Simulation summary

Within r2SCAN, high-temperature LaIr₂Si₂ is found to have an average volume per atom of 17.6 Å3/atom. In the lab, LaIr2Si2 (I4/mmm) shows a volume of 17.18 Å³/atom (diffraction).
Within r2SCAN, tetragonal Hf₄Pd₂Ag₅Au (space group I4mm, #107) is found to have an average volume per atom of 17.9 Å3/atom.
Within vdW-DF2, cubic NpH₂ (space group Fm3̄m, #225) (remark: not the ground state) is found to have an average volume per atom of 13.3 Å3/atom.
Within PBEsol, MnCoPt6Pd2Ni2 (space group Pm) is found to have an average volume per atom of 13.8 Å3/atom.